Calculated properties

Compound	Space group	Case	Functional	Remark	Result	observed
tetragonal B$_{4}$C$_{4}$LaY	P4/m	neutral lanthanum-on-yttrium antisite defect (LaY), supercell of 40 atoms	DFT (PBEsol)	-	electronic DOS in a window of about ±0.4 eV centered on the Fermi energy 0.184 states/eV per atom	-
orthorhombic Mo$_{2}$Si$_{6}$W(001) slab	C222	19.7-Å-thick slab	PET-MAD-S 1.6 (machine-learned potential)	-	surface energy per unit area 1.75 J/m²	-
MgGeO3	Cm	-	BLYP+D3(BJ)	doubtful: it includes the strain energy of another functional's geometry	E$_{form}$ -2.04 eV/atom	MgGeO3 (phase not stated): formation enthalpy = -1208.3 kJ/mol (298 K)
pyrite-type CuSe$_{2}$(001) slab	-	9.1-Å-thick slab	DFT (LDA)	-	E$_{vac}$ − E$_{F}$ 5.19 eV	-
monoclinic HfN$_{2}$OZr	Cm	neutral nitrogen vacancy (VN) (site 4 of 6), 30-atom cell, chemical potentials of the pure elements	SevenNet-0 (machine-learned potential)	-	formation energy E$_{f}$ 3.73 eV	-
tetragonal GeHfO$_{8}$SiTi	I$\bar{4}$m2	-	DFT (PBE)	-	theoretical density 5.774 g cm⁻³; mean distance to the closest neighbouring atom 1.758 angstrom; cell parameter a 6.520 angstrom; lattice constant c 6.156 angstrom; average distance between Si and its 4 nearest neighbours 1.637 angstrom; average distance between Ge and its 4 nearest neighbours 1.762 angstrom	-
vacancy-ordered double perovskite Cl$_{6}$Cs$_{2}$Pb	-	-	MACE-MPA-0+D3(BJ) (machine-learned potential)	-	volume 32.6 Å³/atom	volume = 31.57 Å³/atom (diffraction)
rhombohedral Al1 Ga1 In2 S6	R3	neutral antisite Ga on the In sublattice (Ga_In) (site 1 of 2), 30-atom simulation cell	DFT (PBE)	-	average nearest-neighbor outward relaxation at the defect site -0.102 angstrom; largest atomic shift in the host crystal 0.131 angstrom	-
monoclinic Ge$_{2}$SeSnTe$_{2}$(010) slab	Cm	4.2-Å-thick slab	PW91	-	theoretical minimum direct energy gap 0.910 eV	-
monoclinic S$_{4}$VW	C2/m	isolated sheet, 2L	PBE+D3(BJ)	-	mean distance to the closest neighbouring atom 2.362 angstrom; thickness t measured between outermost atomic centres 8.986 angstrom; mean interlayer distance 5.918 angstrom	-
rhombohedral Cd$_{3}$HgTe$_{4}$	R3m	selenium substitutional on tellurium (SeTe) (site 1 of 4), site fraction 1/16	PBE+D3(BJ)	doubtful: it includes the strain energy of another functional's geometry	energy of substitution -0.13 eV	-
orthorhombic Al$_{4}$Nb$_{3}$O$_{16}$Ta	Immm	-	DFT (PBEsol)	-	theoretical band gap 1.49 eV	-
cubic Al$_{3}$GaP$_{4}$	P$\bar{4}$3m	-	DFT (PBE)	-	volume 21.0 Å³/atom	-
Y4AsPSe3	P-6m2	-	DFT (LDA)	-	highest zone-center phonon frequency of the computed cell 263.8 cm-1	-
tetragonal Mn$_{3}$O$_{4}$	I4$_{1}$/amd	zinc substitutional on manganese (ZnMn) (site 1 of 2), x_Zn = 16.7%	DFT (PBEsol)	not the ground state	total magnetic moment per cell 20.98 Bohr magnetons; largest single-site spin moment (m$_{max}$) 4.229 Bohr magnetons	-
orthorhombic CuSn$_{4}$	Ccce	-	DFT (r2SCAN)	-	theoretical band gap 0.00 eV	-
monoclinic Ge$_{4}$SSe$_{2}$Te	Pm	-	MS2	-	theoretical largest E$_{g}$ near the Fermi energy 0.690 eV; theoretical gap between the highest occupied and lowest unoccupied levels 0.690 eV	-
cubic AgBiCs$_{2}$F$_{6}$	Fm$\bar{3}$m	zinc substitutional on silver (ZnAg), site fraction 1/4	DFT (PBEsol)	-	cell parameter a 9.285 angstrom; average nearest-neighbor distance at the 6-coordinate dopant site 2.323 angstrom; volumetric strain based on volume per atom -1.067 %	-
wurtzite CSi	-	neutral silicon-on-carbon antisite defect (SiC), supercell of 36 atoms	HSE06@PBE	-	theoretical largest E$_{g}$ near the Fermi energy 2.439 eV; theoretical gap between the highest occupied and lowest unoccupied levels 2.439 eV	undoped CSi (2H, P63mc): band gap = 3.3 eV
HfZrAl6	Cmcm	-	LAK	-	theoretical band gap 0.00 eV	-
orthorhombic Fe$_{2}$GaN$_{3}$(010) slab	Imm2	14.2-Å-thick slab	DFT (PBE)	doubtful	surface energy per unit area 1.38 J/m²	-
1T-Se$_{2}$Ti	P$\bar{3}$m1	arsenic substitutional on selenium (AsSe), site fraction 1/18	r²SCAN+D3(BJ)	-	cell parameter a 3.538 angstrom; lattice constant c 5.952 angstrom; average nearest-neighbor distance at the 3-coordinate dopant site 2.529 angstrom; volumetric strain based on volume per atom -1.332 %	-
cubic C$_{3}$PTa$_{4}$	Pm$\bar{3}$m	-	PBE+rVV10L	doubtful: it includes the strain energy of another functional's geometry	E$_{form}$ -0.29 eV/atom	-
monoclinic GeSi	Cm	arsenic substitutional on germanium (AsGe) (site 5 of 5), site fraction 1/15	vdW-DF-cx	doubtful: it includes the strain energy of another functional's geometry	energy of substitution 0.61 eV	-
HfSnO4	-	(010) film, about 10 Å thick ({110} on the underlying tetragonal axes), with S for the outermost O	DFT (PBEsol)	-	mean distance to the closest neighbouring atom 2.089 angstrom; thickness t measured between outermost atomic centres 10.67 angstrom; substituent–host NN distance in the slab 2.398 angstrom	-
tetragonal La$_{3}$STe$_{2}$	I4/mmm	-	PET-OMAD-S (machine-learned potential)	-	E$_{form}$ -1.60 eV/atom	-
rhombohedral S$_{3}$Sb$_{2}$	R$\bar{3}$m	iodine substitutional on sulfur (IS) (3-fold site), site fraction 1/21	r²SCAN+D3(BJ)	doubtful: it includes the strain energy of another functional's geometry	energy of substitution 0.39 eV	-
monoclinic CdMgO$_{4}$Zn$_{2}$	Pm	neutral magnesium vacancy (VMg), supercell of 32 atoms	DFT (PBEsol)	-	average nearest-neighbor outward relaxation at the defect site 0.418 angstrom; largest atomic shift in the host crystal 0.838 angstrom	-
Zn3CdSe4	P-43m	-	Stillinger-Weber (force field)	-	G$_{Hill}$ 30.61 GPa; polycrystalline Young's modulus (Hill) 79.70 GPa; C$_{11}$ 100.5 GPa; C$_{12}$ 50.40 GPa; C$_{44}$ 35.00 GPa; Poisson's ratio (Hill) 0.302	-
tetragonal NbO$_{2}$	I4$_{1}$/a	neutral oxygen self-interstitial (O$_\text{i}$), Nb-rich environment, 24 atoms per supercell	DFT (PBEsol)	-	formation energy E$_{f}$ 2.20 eV	-
monoclinic Al$_{2}$CdS$_{4}$	C2	-	mBJ	-	conduction-band effective mass 0.34 m0	-
hexagonal Mo$_{3}$Sn(0001) slab	P6$_{3}$/mmc	9.3-Å-thick slab	PW91	doubtful: it includes the strain energy of another functional's geometry	surface energy per unit area 1.24 J/m²	-